Calculated properties

## In3GaNSb3 in Pmm2
PET-OMAD-S (machine-learned potential) results
Voigt–Reuss–Hill shear modulus: 20.27 GPa
aggregate Young's modulus Y (VRH): 54.28 GPa

## tetragonal ordered AlAs0.5Sb0.5 in P-4m2
TPSS results
hole eff. mass (directional harmonic avg.): 0.205 mₑ

## rhombohedral LaO6PbSn2 in R32
GGA-PBE results
volume: 14.8 Å³/atom

## orthorhombic ordered Si0.5Ge0.5 in Imm2, -1% biaxial strain parallel to (001)
SevenNet-0 (machine-learned potential) results
volume: 21.8 Å³/atom

## tetragonal ordered Ga0.8Al0.2P in I-4
PET-OMat-S (machine-learned potential) results
Voigt–Reuss–Hill shear modulus: 49.40 GPa
aggregate Young's modulus Y (VRH): 121.9 GPa
elastic constant C11: 132.8 GPa
elastic constant C12: 43.07 GPa
elastic constant C13: 53.13 GPa
elastic constant C33: 122.8 GPa

## trigonal aluminum antimonate (AlSbO4) in P3_121
LAK results
theoretical Eg^dir: 3.357 eV

## tetragonal IrLaSi3 in I4mm
SevenNet-0 (machine-learned potential) results
volume: 18.4 Å³/atom
measured: volume 17.99 Å³/atom (diffraction)

## cubic LiPd2Sb in Fm-3m
PET-OMat-S (machine-learned potential) results
volume: 16.2 Å³/atom

## orthorhombic Ba2O6SnTi in Amm2, [100] axis strained uniaxially by +0.8%
optB88-vdW results
strain energy: 0.534 meV atom⁻¹
uniaxial tensile stress (negative in compression): 1.492 GPa

## monoclinic PdSSe in P2_1/c, -2.4% biaxial strain parallel to (010)
GGA-PBEsol results
theoretical E_gap: 0.39 eV
measured: unstrained PdSSe (alloy, Pbca): band gap 0.65 eV

## trigonal As2K2S6Sn in P-3, +1.5% uniaxial deformation along [11-20], cell otherwise fixed
HSE03 results
theoretical E_gap: 1.82 eV
measured: unstrained As2K2S6Sn (P-3): band gap 1.89 eV (powder, diffuse reflectance)

## tetragonal HfN2Nb in P4/mmm
r²SCAN results
electronic density of states near the Fermi level (within about 0.2 eV): 0.430 states/eV per atom
average Fermi velocity: 8.507 10⁵ m/s